Calculated properties

DFT-r2SCAN gives WC-type ruthenium monoboride a DOS at EF of 0.25 per eV per atom. DFT-r2SCAN gives orthorhombic rhodium(III) sulfide (Rh2S3) (Pbcn) a splitting of the top two valence bands of 0.11 eV. DFT-r2SCAN gives rhombohedral V3Mn3Si2 (R32) an imaginary dielectric function ε2 (interband only) at 0.5 eV of 54, an imaginary dielectric function ε2 (interband only) at 0.75 eV of 42, an imaginary dielectric function ε2 (interband only) at 1 eV of 35, an imaginary dielectric function ε2 (interband only) at 1.25 eV of 35, an imaginary dielectric function ε2 (interband only) at 1.5 eV of 35 and an imaginary dielectric function ε2 (interband only) at 2 eV of 31. DFT-HSE06 predicts that YBiCu2O2S2 (P4mm) has a computed band gap of 1.8 eV. DFT-r2SCAN predicts that Ca2Pt2Cd (Immm) has a C44 of 22.8 GPa, a C55 of 31.4 GPa and a C66 of 35.0 GPa. DFT-r2SCAN predicts that Ba2Mg12Ga7 (P-3) has a mean Ba Bader volume of 28.9 Å3, a mean Mg Bader volume of 8.8 Å3 and a mean Ga Bader volume of 46.6 Å3. DFT-r2SCAN gives hexagonal Ti4Ga3 (P63/m) a DOS at EF of 0.58 per eV per atom. r2SCAN+rVV10 predicts that Sb-121 Mossbauer data on monoclinic K2BiSbS4 (P2/m) has a Sb IS vs. InSb of -9.19 mm/s, an eQV_zz(Sb) of -0.48 mm/s, an antimony electric field gradient (Vzz) of 1.10 ×10²¹ V/m² and a ηQ(Sb) of 0.23. DFT-r2SCAN gives cubic Pd2AuZn (Fm-3m) a Fermi-level DOS including spin-orbit effects of 0.25 per eV per atom. DFT-r2SCAN predicts that Sc2VPt9 (P4/mmm) has a V spin moment magnitude (with SOC) of 1.33 μ_B and a total spin magnetization with SOC of 0.75 μB per formula unit. r2SCAN+rVV10 predicts that orthorhombic FrHg2F7 (Cmmm) has a net magnetic moment μ of 0.0 μB/atom. DFT-r2SCAN predicts that monoclinic TaWSi4 (C2/m) has a Fermi-level DOS including spin-orbit effects of 0.23 per eV per atom and a SOC-corrected cohesive energy of 5.95 eV/atom. DFT-r2SCAN gives orthorhombic HgCdOSe (Pca21) a B0 of 61 GPa. DFT-r2SCAN predicts that monoclinic La2Cu2Ag3 (C2/m) has an electron occupation of the 5d subshell per lanthanum atom of 2.4, an occupied La 5d band center relative to the Fermi level of -2.21 eV, an electron occupation of the 4f subshell per lanthanum atom of 0.2, an occupied La 4f band center relative to the Fermi level of -2.09 eV, an electron occupation of the 3d subshell per copper atom of 9.7 and an occupied Cu 3d band center relative to the Fermi level of -3.21 eV. r2SCAN+U predicts that gamma-manganese oxyhydroxide has a manganese electric field gradient (Vzz) of 1.90 ×10²¹ V/m², a ηQ(Mn) of 0.38, an abs(CQ) for Mn of 15.2 MHz, a highest zero-field quadrupole resonance frequency of the Mn nuclei of 4.43 MHz, a hydrogen electric field gradient (Vzz) of 2.34 ×10²¹ V/m² and a ηQ(H) of 0.01. r2SCAN+rVV10 gives tetragonal Sr11Sb10 (I4/mmm) a mean atomic volume of 34 Å3/atom. In the lab, Sr11Sb10 (I4/mmm) shows a volume of 33.36 Å³/atom (130 K, diffraction).